T′-Pr2CuO4: calculated and measured properties

### Highest zone-center phonon (calculated without LO-TO splitting)
| source | value | notes |
|---|---|---|
| r2SCAN | 507 cm⁻¹ | calculated |
| experiment | 505 cm⁻¹ | T' structure, body-centred tetragonal, 300 K, infrared reflectance |

### Lattice constant c
| source | value | notes |
|---|---|---|
| PBE | 11.92 Å | calculated |
| experiment | 12.236 Å | 298 K, X-ray powder diffraction |
| experiment | 12.22 Å | 298 K, powder XRD |
| experiment | 12.17 Å | tetragonal |
| experiment | 12.214 Å | diffraction |

### Bulk modulus
| source | value | notes |
|---|---|---|
| r2SCAN | 146 GPa | calculated |
| r²SCAN+U | 145 GPa | calculated |
| r²SCAN+U+rVV10 | 150 GPa | calculated |
| experiment | 160 GPa | powder, 300 K, X-ray diffraction under pressure |